DFT results

crystal	symmetry	case	experimental value	method	remark	result
DyPtSb	I-4m2	at 6 GPa	-	DFT (r2SCAN)	-	DOS near E_F (about ±0.4 eV) 1.157 states/eV per atom; largest local magnetic moment (spin contribution) 4.720 Bohr magnetons
Bi4Sc2O9	C2/m	-	-	DFT (r2SCAN)	-	ΔH_f -2.01 eV per atom
La2SbS	Imma	-	-	MACE-MPA-0 (machine-learned potential)	-	mean atomic volume 30.3 Å³/atom
ZnCd5S3Te3	Cm	-	-	AM05+U	-	calculated band gap 0.65 eV
NiZrGe4	P4/mmm	+1% equibiaxial strain in (001)	-	DFT (r2SCAN)	-	lattice strain perpendicular to the (001) planes -0.828 %
Hf3CN2	C2/m	-	-	TPSS	-	DOS near E_F (about ±0.4 eV) 0.259 states/eV per atom
RhIrBaO6	P312	-	-	MACE-MPA-0 (machine-learned potential)	-	elastic modulus C44 23.98 GPa; Poisson's ratio (Voigt–Reuss–Hill average) 0.349; speed of sound (longitudinal, polycrystalline) 4.376 km s⁻¹; aggregate shear-wave velocity V_S 2.108 km s⁻¹; Debye temperature from elastic constants 281.5 K
ZnGaInO4	R3m	-1.5% equibiaxial strain in (11-20)	-	GAM	-	E_strained − E_unstrained 4.139 meV/atom; avg. in-plane stress (+ = tension) -3.328 GPa
Bi2CaS4	R-3m	-	-	DFT-LDA	-	electron effective mass 0.22 m_e
SnPt2Ca5	I4/mcm	-	-	DFT (r2SCAN)	-	calculated density 5.335 g/cm^3; nearest-neighbor distance averaged over all atoms 2.977 Å; lattice constant a 7.813 Å; lattice constant c 14.47 Å; mean radius of the first coordination shell around the calcium site 3.218 Å
Sr4Zn2N2AsP	Pm	-	-	mBEEF	doubtful: it includes the strain energy of another functional's geometry	ΔH_f -0.92 eV per atom
Cd2SnO4	Pbam	-	volume = 12.51 Å³/atom (diffraction)	DFT (PBEsol)	-	mean atomic volume 12.7 Å³/atom
In2ZnPt2	P-3m1	at 8 GPa	-	hybrid DFT (HSE06)	-	calculated band gap 0.00 eV
Ca2MnMoO6	I4/m	-	-	hybrid DFT (HSE06)	doubtful	largest local magnetic moment (spin contribution) 2.717 Bohr magnetons
C12H12S4	P2_1/c	at 3 GPa	-	DD-RSH-CAM	-	calculated minimum direct band gap 2.767 eV
IrCu5	Amm2	-	-	PET-OMat-S (machine-learned potential)	-	minimum optical phonon frequency ω_min at the Γ point (imaginary modes negative) 71.11 1/cm